Simulation summary

Calculations on C15 CaPt2 (Fd-3m) with revPBE yield a N(E) within ~0.2 eV of E_F of 0.698 states/eV per atom.

With PET-OMAD-S (machine-learned potential), we obtain for PbAl3 (Pm-3m) a Γ-point frequency of the computational cell's topmost phonon branch of 188.3 cm^-1.

Calculations on ScInN2 (P-4m2) (constrained to the InGaN2 lattice) with DFT (PBEsol) yield a low-frequency dielectric constant of 11.0.

In the lab, unstrained LiKSe (P4/nmm) shows a volume of 24.62 Å³/atom (diffraction). Calculations on LiKSe (P4/nmm) (biaxially strained by +0.75% in the (110) plane) with AM05 yield a volume of 24.7 A^3/atom.

Calculations on CaSi2 (I41/amd) with PW91 yield a N(E) within ~0.2 eV of E_F of 0.262 states/eV per atom.

With rSCAN, we obtain for AlPb (P4/mmm) a volume of 24.9 A^3/atom.

Calculations on CaCdC2O6 (R-3) with DFT (PBEsol) yield a bulk modulus B_0 of 90 GPa.

When OsSi (P213) is measured, the band gap is 0.34 eV (cubic). Calculations on B20 OsSi with HSEsol yield a computed direct band gap of 1.191 eV.

In the lab, Be2CaP2 (P-3m1) shows a = 3.76, c = 6.641 Å (Guinier X-ray powder diffraction). With DFT (PBEsol), we obtain for Be2CaP2 (P-3m1) a ρ_calc of 2.548 g/cc, a mean nearest-neighbour (NN) spacing of 2.349 Å, a unit cell dimension a of 3.715 Å, a c lattice constant of 6.547 Å and a mean distance d_avg of the 4 nearest atoms from the P site of 2.230 Å.

Calculations on Rb4I3F (Pm-3m) with WC (remark: doubtful: it includes the strain energy of another functional's geometry) yield a mixing enthalpy with respect to Fm-3m RbI and Fm-3m RbF of 134.8 meV per atom.

In the lab, unstrained Cu (Fm-3m) shows a plasma energy of 8.8 eV (Drude fit to optical data), a plasma energy of 8.9 eV and a plasma energy of 8.4 eV (300 K, infrared Drude fit). With DFT (r2SCAN), we obtain for Cu (Fm-3m) (biaxially strained by -0.8% in the (001) plane) a N(E) within ~0.2 eV of E_F of 0.285 states/eV per atom, a ⟨v_F⟩ of 11.40 10⁵ m/s, a directionally averaged bare plasma frequency of 9.298 eV, an unscreened plasma energy in the basal plane of 9.295 eV, an intraband plasma energy for polarisation parallel to the c axis of 9.304 eV and a mean ρ_0 × λ over crystal directions of 6.537 10⁻¹⁶ Ω m².

Calculations on rock-salt LaP (Fm-3m) with DFT (PBEsol) yield a longitudinal wave speed c_L in a polycrystal of 5.140 km/s, an isotropic aggregate V_S of 2.962 km/s and a θ_D^el of 327.5 K.